Ga2AlAs3 (space group Imm2), +1.6% biaxial strain in the (001) plane | GFN1-xTB (tight binding) | V/N 23.6 A^3/atom
In3Te2S (space group P-3m1, No. 164) | DFT (r2SCAN) | V/N 27.7 A^3/atom
MgZnO2 (space group P-1, No. 2) | DFT (LDA) | V/N 9.2 A^3/atom
Mn2AlB2 MAB phase (space group Cmmm, No. 65), +1.2% uniaxial strain along [100] | CHGNet 0.3.0 (machine-learned potential) | V/N 9.3 A^3/atom [experimental value: unstrained Mn2AlB2 (Cmmm): volume = 9.35 Å³/atom (diffraction)]
SrBaZr2O6 (space group P4/mmm, No. 123), +1.5% uniaxial strain along [100] | PET-OMAD-S+D3(BJ) (machine-learned potential) | V/N 14.2 A^3/atom
Pr2SnPb2 (space group P4/mbm, No. 127) | PET-OMat-S (machine-learned potential) | V/N 31.5 A^3/atom
K2NiF4-type Sr2MoO4 | SevenNet-0 (machine-learned potential) | V/N 15.0 A^3/atom
zincblende SiGe (space group F-43m, No. 216) | RPBE | V/N 22.9 A^3/atom